Computed values

DFT (PBE) gives TaZrCN in R3m a volume of 11.7 Å3/atom. r2SCAN meta-GGA predicts that zinc-blende SiGe in F-43m has a volume of 21.3 Å3/atom. DFT (PBEsol) predicts that rock-salt ZrC in Fm-3m has a volume of 12.7 Å3/atom. In experiments on it, the volume is 12.98 Å³/atom (298 K, diffraction). PET-OMat-S (machine-learned potential) predicts that IrNi3Si4 in #9 (-0.8% uniaxial strain along [001]) has a volume of 12.8 Å3/atom. r2SCAN+D4 gives CdBe4S3Se2 in #160 a volume of 17.4 Å3/atom. DFT (PBEsol) predicts that famatinite-type Ga0.75Al0.25As (+1.5% biaxial strain in the (100) plane) has a volume of 23.4 Å3/atom. DFT (PBE) predicts that CuIn in #166 has a volume of 18.6 Å3/atom. PET-OMAD-S (machine-learned potential) predicts that Ag2InTaO5 in #99 has a volume of 14.3 Å3/atom. r2SCAN+D3(BJ) gives WMoSSe3 in #156 a volume of 19.8 Å3/atom. PET-OMAD-S+D3(BJ) (machine-learned potential) gives AlB3N4 in #25 (at 1 GPa) a volume of 9.9 Å3/atom. PET-MAD-S 1.6 (machine-learned potential) predicts that Ga2ScIn3N6 in #5 has a volume of 11.3 Å3/atom. RPBE gives Pd (+0.5% uniaxial strain along [111]) a volume of 15.7 Å3/atom. As measured, unstrained Pd (Fm-3m) has a volume of 14.75 Å³/atom (diffraction).